DFT results

compound & space group & case & measured & method & remark & volume [Å³ per atom] \\
\hline
KRbCrH$_{5}$ & Pmmm & - & - & HSE06 & not the ground state & 17 \\
Ca2GeTe3 & P-3m1 & - & - & r2SCAN & - & 31 \\
SrMgHfPt$_{2}$ & I$\bar{4}$m2 & - & - & BEEF-vdW & - & 23 \\
NaBiO$_{2}$ & C2/c & - & volume 15.60 Å³/atom (diffraction) & r2SCAN & - & 16 \\
Ba2N2Cl & C2/c & - & - & PBEsol & - & 23 \\
Ta2VMoGa2 & P-4m2 & - & - & LDA & - & 15 \\
scheelite-type CaMoO$_{4}$ & I4$_{1}$/a & +2% (110) biaxial strain & unstrained CaMoO4 (I41/a): volume 12.99 Å³/atom (298 K, diffraction) & r2SCAN & - & 13 \\
SrRuIrSe6 & P312 & - & - & r2SCAN & - & 23 \\
CaCuO2 & P4/mmm & +0.75% uniaxial strain along [110] & - & rMS-RPBEl & - & 12 \\
LiNbO2 & P63/mmc & +2% uniaxial strain along [11-20] & unstrained LiNbO2 (P63/mmc): volume 9.66 Å³/atom (diffraction) & PET-MAD-S 1.6+D3(BJ) (machine-learned potential) & - & 9 \\
ordered In$_{0.875}$Al$_{0.125}$P & R3m & - & - & r2SCAN & - & 25 \\
FeAl & Pm$\bar{3}$m & - & volume 12.32 Å³/atom (diffraction) & r2SCAN & - & 12 \\
RbCrF$_{6}$ & R$\bar{3}$ & -3.6% (0001) biaxial strain & - & optPBE-vdW & - & 14 \\
RuSn$_{4}$P$_{4}$ & P1 & - & - & Hartree-Fock & - & 24 \\
MgCd2PClI2 & Pm & - & - & r2SCAN & - & 34 \\
BaMgIn$_{3}$ & I$\bar{4}$m2 & - & - & HSE06 & - & 30 \\